Calculated properties

brucite Mg(OH)₂
functional: HSE06+D3
heat of formation: -1.85 eV atom⁻¹
experiment: formation enthalpy -924.7 kJ/mol (trigonal, 298 K)

strontianite (SrCO₃) (space group Pnma)
functional: DFT (r2SCAN)
heat of formation: -2.46 eV atom⁻¹
experiment: formation enthalpy -1220.1 kJ/mol, or -2.5291 eV/atom (298 K)

beta-Na₂S₂
functional: revPBE+D3
heat of formation: -0.96 eV atom⁻¹
experiment: formation enthalpy -398 kJ/mol (powder, 298.15 K, experimental value quoted from the National Bureau of Standards tables)

ZnSc₂S₄ thiospinel
functional: DFT (r2SCAN)
heat of formation: -1.85 eV atom⁻¹

KBO₂ (space group R3̄c)
functional: vdW-DF2
heat of formation: -2.56 eV atom⁻¹
experiment: formation enthalpy -994.96 kJ/mol (298 K)

K₂Si₄O₉ (space group P6₃/m)
functional: HSE06+D3
heat of formation: -2.82 eV atom⁻¹
experiment: K2Si4O9 (P-1): formation enthalpy -4310 kJ/mol (298 K, thermochemical tables)

CsCl-type TiCo
functional: r2SCAN+rVV10
heat of formation: -0.41 eV atom⁻¹
experiment: formation enthalpy -82.6 kJ/mol (298 K, direct synthesis calorimetry)

rock salt NaCl (space group Fm3̄m)
functional: vdW-DF3-opt2
heat of formation: -1.99 eV atom⁻¹
experiment: formation enthalpy -411 kJ/mol (298 K, bomb calorimetry)

AlB2-type VB₂
functional: RPBE
heat of formation: -0.72 eV atom⁻¹
experiment: formation enthalpy -203.7 kJ/mol (298 K, phase equilibria)

AlB2-type TaB₂
functional: vdW-DF2
heat of formation: -0.43 eV atom⁻¹
experiment: formation enthalpy -209.2 kJ/mol, or -0.7227 eV/atom (hexagonal, 298 K)

chalcopyrite AgInTe₂
functional: SCAN
heat of formation: -0.31 eV atom⁻¹
experiment: formation enthalpy -123 kJ/mol

delafossite CuInO2 (space group R-3m)
functional: r2SCAN+D4
heat of formation: -1.35 eV atom⁻¹

NaH₃Se₂O₆ (space group P2₁/c)
functional: DFT (PBEsol)
heat of formation: -1.11 eV atom⁻¹
experiment: formation enthalpy -1316.6 kJ/mol (single crystal, 298.15 K, solution/reaction calorimetry)

C16 Zr₂Ni
functional: r2SCAN0
heat of formation: -0.21 eV atom⁻¹
experiment: formation enthalpy -112 kJ/mol, or -0.386 eV/atom (powder, calorimetry)

NaV₂O₅ (space group Pmmn)
functional: DFT (PBEsol)
heat of formation: -2.39 eV atom⁻¹

Pd₂Si (space group P6̄2m), structure relaxed at the r²SCAN level
functional: RPA
heat of formation: -0.68 eV atom⁻¹
experiment: formation enthalpy -240 kJ/mol (298 K)